Simulation summary

Formula, Symmetry, System, Theory, Remark, Result, expt.
tetragonal Ca3AgGa2, P4/mmm, -, r²SCAN, -, average volume per atom 24.5 Å³/atom, -
rhombohedral KLi2As, R3m, -, PET-OMat-S (machine-learned potential), -, lowest Γ-point phonon frequency excluding acoustic modes (imaginary reported as negative) 54.86 cm^-1, -
rock-salt GaAs, -, -, PET-MAD-S 1.6 (machine-learned potential), without LO-TO splitting, maximum zone-center phonon frequency (no LO-TO splitting) 114 cm^-1, GaAs (F-43m): highest zone-centre phonon 269 cm⁻¹ (far-infrared ellipsometry)
triclinic Na2CdZn3AlGaS8, P1, -, r²SCAN, -, conduction-band effective mass 0.24 m0, -
tetragonal Rb2Sc2F4Br3Cl, I4mm, -, HSE, -, longitudinal wave velocity of the polycrystalline aggregate 4.547 km s⁻¹; aggregate shear-wave velocity VS 2.546 km s⁻¹; elastic Debye temperature θD 288.5 K, -
A15 V3Sn, Pm-3n, -1.5% [110] uniaxial strain, HSE, -, lowest Γ-point phonon frequency excluding acoustic modes (imaginary reported as negative) 86.57 cm^-1, -
monoclinic MgLa2HfO6, C2/m, -, r²SCAN+D3(BJ)-ATM, -, formation energy -3.67 eV per atom, -
tetragonal CaMgAg, I4mm, -, PET-OMat-S (machine-learned potential), -, bulk modulus K 40 GPa, -
rhombohedral LaPdCuZn, R3m, -, GGA-PBEsol, -, "near-Fermi-level density of states (DOS, window half-width ≈ 0.2 eV) 0.604 states/eV per atom; average vF 4.898 10⁵ m/s", -
orthorhombic BaSrSb2O4Cl2, Amm2, -, DFT-LDA, doubtful: it includes the strain energy of another functional's geometry, formation energy -2.41 eV per atom, -
wurtzite InAs, -, "-4.5% biaxial strain in (0001), no Poisson relaxation", r²SCAN+D4, -, E(ε) − E(0) 57.74 meV/atom; average in-plane stress (tensile positive) -7.986 GPa, -
YTiZr, P3m1, on the lattice of YScZr, SevenNet-l3i5 (machine-learned potential), -, lowest Γ-point phonon frequency excluding acoustic modes (imaginary reported as negative) 40.07 cm^-1, -
rhombohedral ordered In0.5Al0.5Bi, R3m, -, TPSS, -, "near-Fermi-level density of states (DOS, window half-width ≈ 0.2 eV) 0.051 states/eV per atom", -
rhombohedral La2AsTe, R-3m, -, vdW-DF3-opt1, -, average volume per atom 30.9 Å³/atom, -
cubic ScCu4Ga, F-43m, -, HSE, -, Voigt–Reuss–Hill shear modulus 60.60 GPa; isotropic Young's modulus in the Voigt–Reuss–Hill (VRH) scheme 154.9 GPa; C11 180.5 GPa; C12 84.40 GPa; C44 70.76 GPa; ν_VRH 0.278, -
orthorhombic VSnO4, Cmmm, -, mBEEF, -, average volume per atom 11.0 Å³/atom, -
tetragonal Ti2CuZn, I4/mmm, -, GGA-PBEsol, -, formation energy -0.13 eV per atom, -
rhombohedral CdZn4S3Te2, R3m, -, PBEsol+U, -, computed band gap 0.41 eV, -
PdCo8, I4/mmm, +2% biaxial strain in the (001) plane, MEAM (force field), -, average volume per atom 11.8 Å³/atom, -
trigonal Ta4NbVC3, P3m1, -, GGA-PBEsol, "doubtful: the k-mesh, or the interpolation on it, may be too coarse", "near-Fermi-level density of states (DOS, window half-width ≈ 0.2 eV) 0.305 states/eV per atom", -
alpha-GeTe, R3m, 1.5 GPa, GGA-PBEsol, doubtful, "average lattice thermal conductivity at 300 K 5.286 W/m-K; κL (⊥ c, 300 K) 5.486 W/m-K; isotopically pure lattice thermal conductivity κ_pure at 300 K, averaged over x, y and z 5.406 W/m-K", "GeTe (R3m) at ambient pressure: thermal conductivity 2.04 W/(m K) (lattice part), thermal conductivity 8 W/(m K) (300 K)"
tetragonal Ca4La4IrRu, I4/mmm, -, HSE, -, "near-Fermi-level density of states (DOS, window half-width ≈ 0.4 eV) 0.727 states/eV per atom; Voigt–Reuss–Hill shear modulus 18.98 GPa; isotropic Young's modulus in the Voigt–Reuss–Hill (VRH) scheme 48.54 GPa; highest Γ-point phonon frequency of the simulation cell 209.9 cm^-1; ν_VRH 0.279; longitudinal wave velocity of the polycrystalline aggregate 3.683 km s⁻¹", -
triclinic MgCd4Te2Se3, P1, -, PET-OMat-S (machine-learned potential), -, lowest Γ-point phonon frequency excluding acoustic modes (imaginary reported as negative) 43.53 cm^-1, -
hexagonal TaCu, P-6m2, -, HSE12s+SOC, -, lowest Γ-point phonon frequency excluding acoustic modes (imaginary reported as negative) 101.3 cm^-1, -